With PBE+D3, we obtain for ordered In₀.₅Al₁.₅O₃ (No. 146) (+1.2% biaxial strain in the (0001) plane) a calculated direct band gap of 3.656 eV.
Calculations on ordered Ge₀.₅Si₀.₅C (No. 115) (-2.25% biaxial strain in the (001) plane) with LDA yield a calculated direct band gap of 1.917 eV.
With TPSS, we obtain for a sheet of As2Se3 a calculated direct band gap of 0.957 eV.
Calculations on BaPb3S2Se2 (R-3m) with WC yield a calculated direct band gap of 0.758 eV.
Calculations on Sc4Ga3BN8 (Pm) (at 6 GPa) with GLLB-SC yield a calculated direct band gap of 3.968 eV.
With LDA, we obtain for Al₂NP (No. 187) a calculated direct band gap of 0.843 eV.
When unstrained HfO2 (monoclinic, P21/c) is measured, the smallest direct gap is 5.61 eV (powder, 300 K, diffuse reflectance). Calculations on OII-HfO₂ (-2% biaxial strain in the (010) plane) with HSE06@PBE yield a calculated direct band gap of 5.541 eV.
Calculations on ordered NaTa₀.₅Nb₀.₅O₃ (No. 225) with GW (G0W0 from PBE) yield a calculated direct band gap of 2.945 eV.